First-principles data

MgAs2 (I4122, no. 98) | PET-OMat-S+D3(BJ) (machine-learned potential) | volume: 23.3 Å³ per atom
BaPtP (P-6m2, no. 187) | DFT-r2SCAN | resistivity times mean free path, ρλ (in the basal plane): 12.15 10⁻¹⁶ Ω m² | resistivity times mean free path, ρλ (along c): 120.0 10⁻¹⁶ Ω m²
cesium tetrachlorozincate (Cs2ZnCl4) (I4/mmm, no. 139) | PET-OMat-S (machine-learned potential) (remark: without LO-TO splitting) | highest zone-center phonon frequency: 226 cm⁻¹
NaNbO2 (R3m, no. 160) | DFT-r2SCAN | highest zone-centre vibration of the computed cell: 636.6 cm⁻¹
ordered Cd0.75Hg0.25S0.25Te0.75 (Pm, no. 6) | PET-OMat-S (machine-learned potential) | volume: 33.7 Å³ per atom
Mg4Sc4ZnCu (Cmmm, no. 65) | DFT-r2SCAN (remark: doubtful) | energy of mixing from Mg2Sc2Cu and Mg2Sc2Zn in the I4/mmm structure: 7.420 meV/atom
sulfur dioxide (SO2) (Aea2, no. 41) | BEEF-vdW | lowest optical phonon at the zone centre (negative if imaginary): 54.60 cm⁻¹
NiWO4 (P2/c), -2% biaxial strain in the (001) plane | PBEsol+SOC (remark: not the ground state) | net magnetic moment: 0.33 μB per atom
double perovskite Cs2NaInF6 | SevenNet-l3i5 (machine-learned potential) | volume: 18.6 Å³ per atom [observed: volume = 17.65 Å³/atom (diffraction)]
Hf3C2P (P-3m1, no. 164) | DFT-HSE06 | formation energy: -1.17 eV per atom
In3GaPSb3 (Pm) | SOGGA | bulk modulus: 50 GPa
Ti3Ir2NiAl3 (P-62m), +1.5% biaxial strain in the (0001) plane | DFT-r2SCAN | strain normal to the (0001) plane: -1.260 %
Ba2CaSbBr2Cl (P4/mmm, no. 123), on the lattice of Sr2CaSbBr2Cl | HISS (remark: without LO-TO splitting) | highest zone-center phonon frequency: 189 cm⁻¹
LaPt2In2B (P4/mmm, no. 123) | DFT-PBEsol | lowest optical phonon at the zone centre (negative if imaginary): -78.77 cm⁻¹
palladium trifluoride (PdF3) (R-3c, no. 167) | DFT-HSE06 (remark: doubtful: it relaxed to a cell whose proportions differ from the given one's by over 8%) | volume: 14.7 Å³ per atom [observed: volume = 12.78 Å³/atom (diffraction)]
TaNbCu3Al3 (P4mm, no. 99), +1.5% biaxial strain in the (001) plane | mBEEF | volume: 14.6 Å³ per atom
KMg4P3 (R-3m) | DFT-PBEsol | hole mass (harmonic mean over directions): 0.407 m_e | shear modulus (Hill average): 28.76 GPa | Young's modulus (Hill average): 70.31 GPa | elastic constant C11: 96.80 GPa | elastic constant C12: 37.01 GPa
Sb2S2Te (R3m, no. 160) | DD-RSH-CAM | calculated band gap: 0.79 eV
calcium pyrophosphate (Ca2P2O7) (C2/m, no. 12) | HSE06+BSE | binding energy of the lowest direct exciton: 0.947 eV | energy of the lowest bright exciton: 6.463 eV | refractive index at 589 nm with excitons: 1.714 [observed: Ca2P2O7 (phase not stated): refractive index = 1.585 (at 589 nm)]
LiCuHfBr6 (R3, no. 146) | PBEsol+U+D3(BJ) | hole mass (harmonic mean over directions): 1.009 m_e
ZrTa2NbB4 (Pmm2) | DFT-PBEsol | resistivity at 300 K: 15.2 μΩ cm
Ag3SbO4 (P-43n, no. 218) | MACE-MPA-0 (machine-learned potential) | Poisson's ratio (Hill average): 0.444 | longitudinal speed of sound in a polycrystal: 3.556 km/s | transverse speed of sound in a polycrystal: 1.127 km/s | elastic Debye temperature: 151.5 K
Rb2MgZn2Se4 (C2/m, no. 12) | RS-DDH | calculated band gap: 3.44 eV
MoSbBi (I4/mmm, no. 139), at 1 GPa | r2SCAN+D3(BJ) | density of states within about 0.2 eV of the Fermi level: 0.513 states/eV per atom
ordered YSi0.75Ge0.25 (Cm, no. 8) | MACE-MPA-0 (machine-learned potential) | volume: 22.1 Å³ per atom
Ca8CdPd3 (P422, no. 89) | r2SCAN+D3(BJ)-ATM | volume: 28.4 Å³ per atom
PbZnSSe (P3m1, no. 156) | PET-OMat-S (machine-learned potential) | shear modulus (Hill average): 20.07 GPa | Young's modulus (Hill average): 52.34 GPa | elastic constant C11: 75.82 GPa | elastic constant C12: 28.46 GPa | elastic constant C13: 31.21 GPa | elastic constant C33: 67.78 GPa
lithium stannate (Li2SnO3) (Cmmm, no. 65), +1.2% uniaxial strain along [100] | PET-OMat-S (machine-learned potential) | energy relative to the unstrained cell: 0.979 meV/atom | uniaxial stress, positive in tension: 2.395 GPa
Pt7Ni2 (P-31m, no. 162), +1.6% biaxial strain in the (11-20) plane | DFT-PBEsol | density of states within about 0.2 eV of the Fermi level: 1.602 states/eV per atom | spin polarisation near the Fermi level: -41.85 % | largest spin moment on one atom: 0.895 μB | energy relative to the unstrained cell: 8.805 meV/atom | mean in-plane stress, positive in tension: 6.066 GPa
ordered Ba1.5Sr0.5TeBr2 (Pm, no. 6) | r2SCAN0 (remark: doubtful: it includes the strain energy of another functional's geometry) | energy of mixing from Sr2TeBr2 and Ba2TeBr2 in the R-3m structure: 4.072 meV/atom
NbWSSe3 (P3m1, no. 156), at 8 GPa | optPBE-vdW | volume: 19.0 Å³ per atom
ordered Hg0.4Zn0.6S0.4Te0.6 (R3m, no. 160), -1% biaxial strain in the (10-10) plane | DFT-HSE06 | energy relative to the unstrained cell: 1.604 meV/atom | mean in-plane stress, positive in tension: -0.908 GPa